First-principles data

PET-OMat-S (machine-learned potential) run on B1-MoN (space group Fm-3m) (remark: doubtful: the cell is unstable against strain in DFT) finished: v_L (polycrystal) = 6.561 km/s, polycrystalline shear wave velocity = 2.657 km/s, Debye temperature (elastic) = 412.8 K
PET-OMat-S (machine-learned potential) run on NiFeMn6 (space group Pm-3, #200) finished: v_L (polycrystal) = 5.390 km/s, polycrystalline shear wave velocity = 3.314 km/s, Debye temperature (elastic) = 491.8 K
PET-MAD-S 1.6 (machine-learned potential) run on NaCl-type GaAs finished: v_L (polycrystal) = 4.502 km/s, polycrystalline shear wave velocity = 2.365 km/s, Debye temperature (elastic) = 295.8 K [experiment: GaAs (F-43m): longitudinal speed of sound = 5.2 km/s (293 K), transverse speed of sound = 3.35 km/s (300 K), Debye temperature = 344 K (0 K)]
DFT-PBEsol run on CuK2PCl6 (space group Fm-3m, #225) finished: v_L (polycrystal) = 4.731 km/s, polycrystalline shear wave velocity = 2.420 km/s, Debye temperature (elastic) = 284.7 K
PET-OMat-S (machine-learned potential) run on L12 Au3Pd (space group Pm-3m, #221) finished: v_L (polycrystal) = 3.214 km/s, polycrystalline shear wave velocity = 1.167 km/s, Debye temperature (elastic) = 152.9 K
EAM (force field) run on CoCuAl (space group F-43m) finished: v_L (polycrystal) = 4.704 km/s, polycrystalline shear wave velocity = 0.914 km/s, Debye temperature (elastic) = 125.2 K
DFT-PBEsol run on IrSi (space group P213, #198) finished: v_L (polycrystal) = 5.366 km/s, polycrystalline shear wave velocity = 2.603 km/s, Debye temperature (elastic) = 368.3 K
MACE-MPA-0 (machine-learned potential) run on Lu2CaS4 (space group Fd-3m) finished: v_L (polycrystal) = 4.091 km/s, polycrystalline shear wave velocity = 1.756 km/s, Debye temperature (elastic) = 200.0 K
PET-OMAD-S (machine-learned potential) run on PbSe (space group Fm-3m), on the lattice of PbS finished: v_L (polycrystal) = 3.468 km/s, polycrystalline shear wave velocity = 1.659 km/s, Debye temperature (elastic) = 188.1 K [experiment: unstrained PbSe (NaCl type, Fm-3m): longitudinal speed of sound = 3220 m/s, transverse speed of sound = 1760 m/s; unstrained PbSe (rock-salt, Fm-3m): Debye temperature = 141 K]
SevenNet-l3i5 (machine-learned potential) run on MoLiCsO4 (space group F-43m, #216) finished: v_L (polycrystal) = 3.836 km/s, polycrystalline shear wave velocity = 1.862 km/s, Debye temperature (elastic) = 220.6 K
MACE-MPA-0 (machine-learned potential) run on B2 AlRh finished: v_L (polycrystal) = 6.547 km/s, polycrystalline shear wave velocity = 3.606 km/s, Debye temperature (elastic) = 502.4 K
DFT-PBE run on NaCl-type SnSe finished: v_L (polycrystal) = 3.863 km/s, polycrystalline shear wave velocity = 2.235 km/s, Debye temperature (elastic) = 243.7 K [experiment: SnSe (Pnma): longitudinal speed of sound = 2730 m/s (ultrasonic pulse echo), transverse speed of sound = 1250 m/s, or 1.25 km/s (ultrasonic pulse echo), Debye temperature = 189 K (polycrystal, calorimetric, T^3 term of the low-temperature heat capacity)]
CHGNet 0.3.0 (machine-learned potential) run on Nb finished: v_L (polycrystal) = 4.161 km/s, polycrystalline shear wave velocity = 1.077 km/s, Debye temperature (elastic) = 138.4 K [experiment: longitudinal speed of sound = 5.1 km/s (298 K), transverse speed of sound = 2090 m/s, Debye temperature = 276 K (bcc)]
SevenNet-l3i5 (machine-learned potential) run on FeSi-type RuSi (space group P213) finished: v_L (polycrystal) = 5.027 km/s, polycrystalline shear wave velocity = 2.687 km/s, Debye temperature (elastic) = 376.2 K
PET-OMat-S (machine-learned potential) run on rocksalt AlN finished: v_L (polycrystal) = 10.87 km/s, polycrystalline shear wave velocity = 6.811 km/s, Debye temperature (elastic) = 1098 K [experiment: AlN (P63mc): longitudinal speed of sound = 10.73 km/s (ceramic, sample density 3.254 g/cm3), Debye temperature = 1150 K (298 K); AlN (wurtzite, P63mc): transverse speed of sound = 6333 m/s]
PET-OMat-S (machine-learned potential) run on ZnAc2Ge (space group Fm-3m, #225) finished: v_L (polycrystal) = 2.954 km/s, polycrystalline shear wave velocity = 1.597 km/s, Debye temperature (elastic) = 171.7 K
SevenNet-l3i5 (machine-learned potential) run on rock-salt ScN (space group Fm-3m) finished: v_L (polycrystal) = 9.498 km/s, polycrystalline shear wave velocity = 5.726 km/s, Debye temperature (elastic) = 835.9 K [experiment: Debye temperature = 721 K]
DFT-PBEsol run on FeBiSr2O6 (space group Fm-3m, #225) (remark: not the ground state; doubtful) finished: v_L (polycrystal) = 5.037 km/s, polycrystalline shear wave velocity = 2.114 km/s, Debye temperature (elastic) = 300.2 K
PET-OMat-S (machine-learned potential) run on Al3GaAs3Sb (space group Ima2, #46) finished: v_L (polycrystal) = 5.099 km/s, polycrystalline shear wave velocity = 2.955 km/s, Debye temperature (elastic) = 333.0 K
PET-MAD-S 1.6 (machine-learned potential) run on LuHg (space group Pm-3m), on the lattice of LuAu finished: v_L (polycrystal) = 3.353 km/s, polycrystalline shear wave velocity = 1.559 km/s, Debye temperature (elastic) = 188.6 K
DFT-PBEsol run on C15 HfZn2 (space group Fd-3m) finished: v_L (polycrystal) = 4.388 km/s, polycrystalline shear wave velocity = 2.411 km/s, Debye temperature (elastic) = 319.1 K [experiment: Debye temperature = 289 K (calorimetric, low-temperature thermal measurement)]
DFT-PBEsol run on zinc-blende GaSb (space group F-43m), on the lattice of GaBi finished: v_L (polycrystal) = 3.610 km/s, polycrystalline shear wave velocity = 2.303 km/s, Debye temperature (elastic) = 238.1 K [experiment: GaSb (F-43m): Debye temperature = 269 K (from the low-temperature elastic constants, on a single crystal); unstrained GaSb (F-43m): longitudinal speed of sound = 4.26 km/s (298 K), transverse speed of sound = 2.52 km/s]
PET-MAD-S 1.6 (machine-learned potential) run on Pt (space group Fm-3m) finished: v_L (polycrystal) = 3.471 km/s, polycrystalline shear wave velocity = 1.171 km/s, Debye temperature (elastic) = 159.3 K [experiment: longitudinal speed of sound = 3.96 km/s (polycrystal, 293 K), transverse speed of sound = 1730 m/s (293 K), Debye temperature = 225 K (fcc, 298 K)]
MACE-MPA-0 (machine-learned potential) run on YHg (space group Pm-3m, #221), fixed MgY cell finished: v_L (polycrystal) = 2.862 km/s, polycrystalline shear wave velocity = 1.491 km/s, Debye temperature (elastic) = 164.4 K